Within r2SCAN, Ni₂CuSi₄ in R3̄m is found to have a total magnetic moment per atom of 0.00 Bohr magnetons per atom.

Within r2SCAN, CuPSe in Pnma is found to have a mass per unit volume of 4.97 g/cm³, an energy relative to competing phases of 6 meV/atom, an atomization energy per atom of 3.45 eV per atom and a D(E_F) of 0.18 per eV per atom.

Within r2SCAN, Ga₂GeS in I4̄2d is found to have an average volume per atom of 22.1 Å³/atom.

Within r2SCAN+rVV10, BaPt in P6₃/mmc is found to have an average volume per atom of 29.9 Å³/atom. As measured, it has a volume of 30.01 Å³/atom (293 K, diffraction).

SrAu₂Bi₄ in P4₂/mnm was studied in r2SCAN+rVV10, where its G-modulus equals 10 GPa and its Young modulus equals 29 GPa.

Ta₂CuGa₃ in P6₃/mmc was studied in PBEsol, where its average volume per atom equals 14.5 Å³/atom.

Within r2SCAN, In₃CrO₆ in R3̄ is found to have an E_form of -1.98 eV per atom.

A neutral vacancy on the O sublattice in Ag₂IrO₄ in C2/m was studied in r2SCAN, where its vacancy-induced Δμ_tot equals 1.99 Bohr magnetons.

Within r2SCAN+rVV10, the (131) Tb₆HgSe₄ surface in C2/m is found to have a γ_surf of 0.85 J m-2.

Ba4SnS5 in I4 was studied in r2SCAN+rVV10, where its bulk modulus K equals 44 GPa.

Within RPBE, the (103) surface of NaSn2S3 in Immm (remark: relaxed again to a volume 8% larger than its try's) is found to have a ΔE_ads(CO) at the RPBE level of -0.08 eV.

Ca2MnAlO5 in Ima2 was studied in r2SCAN, where its flatness of the equilibrium crystal shape equals 1.03, its area fraction of the dominant facet family in the Wulff shape equals 33 %, its area-averaged γ of the equilibrium crystal shape (ECS) equals 1.39 J m-2 and its E_form (5 nm NP) equals -2.853 eV per atom.

MgTiGa2 in P4/mmm was studied in r2SCAN, where its bulk modulus K equals 85 GPa.

Within PET-MAD, antiperovskite Sc₃InN in Pm3̄m (temperature: 1200) is found to have a thermal expansion anisotropy (α_max − α_min along the cell axes) from 300 K to 1200 K in MD with a universal potential of 0.0 ppm/K.

Cu2NiSiO5 in C2/m (gap: HSE06, wavelength: 589, thickness: 500) was studied in an independent-particle absorption spectrum (r2SCAN+U, shifted to HSE06's gap), where its calculated absorption onset offset E_onset − E_g equals 0.06 eV, its n(589 nm) equals 1.96 and its birefringence at 589 nm equals 0.065.

Within r2SCAN, the (101) ZrNb₅C₅ surface in C2/m is found to have a work function φ of 3.69 eV.

Within r2SCAN+rVV10, Rb2SnO2 in P-1 is found to have an average volume per atom of 23.9 Å³/atom. When Rb2SnO2 (P212121) is measured, the volume is 24.10 Å³/atom (diffraction).

Within r2SCAN, GdMg2Sn in I4/mmm is found to have a mass per unit volume of 5.26 g/cm³, an energy relative to competing phases of 197 meV/atom, an atomization energy per atom of 2.96 eV per atom and a D(E_F) of 0.51 per eV per atom.

Within r2SCAN, ScNi₄P₃ in P4/mmm is found to have a G-modulus of 74 GPa and a Young modulus of 196 GPa.

BaZr(PO4)2 in P-3m1 was studied in r2SCAN+rVV10, where its total magnetic moment per atom equals 0.00 Bohr magnetons per atom.

Within PBEsol, Zr₇Pd₁₆Ga₈Sb in Fm3̄m is found to have a mass per unit volume of 9.64 g/cm³, an energy relative to competing phases of 103 meV/atom and a D(E_F) of 0.66 per eV per atom.

the (101̄3) InGeTe₃ surface in P3̄1m was studied in r2SCAN, where its γ_surf equals 0.12 J m-2.

Within r2SCAN, the (011̄) Fe₄Ni₃ surface in P1̄ is found to have a γ_surf of 2.45 J m-2.

Within r2SCAN+U, scaled to measurement, CaBeO₂ in P3₁21 is found to have a Mn²⁺ emission energy (r2SCAN+U) of 2.20 eV.